DFT results

formula	space group	method	mean atomic volume [Å3/atom]	measured
Ca2MgHg3O6	P63/mcm	r2SCAN	15.9	-
LaZn3As3	R-3, #148	r2SCAN	22.7	LaZn3As3 (Pnma): volume = 21.41 Å³/atom (296 K, diffraction)